Simulation summary

* intermetallic Mn2Co3Al [Cmmm]: DFT-PBEsol net magnetic moment μ 1.3 Bohr magnetons per atom
* Fe2InB2 (iron indium boride) [Cmmm], cell parameters taken from Fe2AlB2: r2SCAN+SOC net magnetic moment μ 0.6 Bohr magnetons per atom
* VNa2I3F [Immm]: DFT-PBEsol net magnetic moment μ 0.4 Bohr magnetons per atom
* cubic perovskite SrFeO3 [Pm-3m], -1.5% biaxial strain in the (110) plane: DFT-PBEsol net magnetic moment μ 0.7 Bohr magnetons per atom; vs lab value: unstrained SrFeO3 (Pm-3m): saturation moment per atom = 0.7 μB (in a saturating field, 4 K, pulsed-field magnetization along [111])
* NiCu2SiSe4 [Fmm2]: M06-SX net magnetic moment μ 0.0 Bohr magnetons per atom
* intermetallic Y2Co2RhPb [C2/m]: PBEsol+SOC net magnetic moment μ 0.1 Bohr magnetons per atom
* Hf3MnO [Pm-3m]: DFT-r2SCAN net magnetic moment μ 0.6 Bohr magnetons per atom
* Gd3ZrO (gadolinium zirconium oxide) [P-4m2], -4.5% [001] uniaxial strain: r2SCAN+SOC net magnetic moment μ 0.0 Bohr magnetons per atom